Sc6AlN7 (I4/mmm) | N12 | volume: 10.7 Å³/atom
Sr2NaLaIr (P4/mmm) | BLYP | volume: 40.8 Å³/atom
alpha-YSF | DFT-HSE06 | volume: 16.1 Å³/atom [observed: YSF (P63/mmc): volume 19.75 Å³/atom (diffraction)]
cubic MgRhPdZn (F4̄3m, No. 216) | DFT-HSE06 | volume: 14.3 Å³/atom
Ca3Pd2 (Immm) | PET-OMAD-S (machine-learned potential) | volume: 24.6 Å³/atom
tetragonal Ge₃SnSeTe₃ (P4/mmm, No. 123) | DFT-PBEsol | volume: 26.3 Å³/atom
Sb2Te2Se (Immm) | DFT-r2SCAN | volume: 31.7 Å³/atom [observed: Sb2Te2Se (R-3m): volume 30.32 Å³/atom (302 K, diffraction)]
rhombohedral Sn₂Se₃ (R3̄m, No. 166) | rVV10 | volume: 27.1 Å³/atom
tetragonal IrCuIn₄ (P4/mmm, No. 123) | DFT-PBEsol | volume: 20.8 Å³/atom
Zr3NiO (Cmcm), +0.75% biaxial strain in the (010) plane | DFT-r2SCAN | volume: 16.2 Å³/atom
orthorhombic MgCd₂Te₃ (Cmc2₁, No. 36) | DFT-r2SCAN | volume: 34.8 Å³/atom
Mg6SnO8 (Fm-3m) | DFT-r2SCAN | volume: 10.4 Å³/atom
tetragonal Y₃Cu₂Al (P4/mmm, No. 123) | rev-vdW-DF2 | volume: 21.7 Å³/atom
trigonal Co₃Ag₂Ru₃ (P3m1, No. 156) | DFT-r2SCAN (remark: not the ground state) | volume: 13.6 Å³/atom
rhombohedral Sn₄SiGe₅ (R3m, No. 160) | r2SCAN+SOC | volume: 27.2 Å³/atom
cubic IrZn₂ (Fm3̄m, No. 225) | DFT-r2SCAN | volume: 16.6 Å³/atom
triclinic In₂LuAlSe₄S₂ (P1, No. 1) | DFT-PBEsol | volume: 23.1 Å³/atom
VSi5C6 (P3m1) | MS-B86bl | volume: 10.7 Å³/atom
trigonal Ga₅AlN₂As₄ (P3m1, No. 156) | DFT-r2SCAN | volume: 18.8 Å³/atom
Ti2PdAl8 (P4/mmm) | DFT-PBEsol | volume: 15.9 Å³/atom
gamma''-NbNi3 (I4/mmm) | DFT (LDA) | volume: 11.7 Å³/atom [observed: volume 12.14 Å³/atom (diffraction)]
hexagonal W₄GaC₂As (P6̄m2, No. 187) | SOGGA | volume: 13.1 Å³/atom
LaCo2B2 (I4/mmm), at 3 GPa | DFT-HSE06 | volume: 12.8 Å³/atom
monoclinic AuGeAs (C2, No. 5) | SevenNet-l3i5 (machine-learned potential) | volume: 22.7 Å³/atom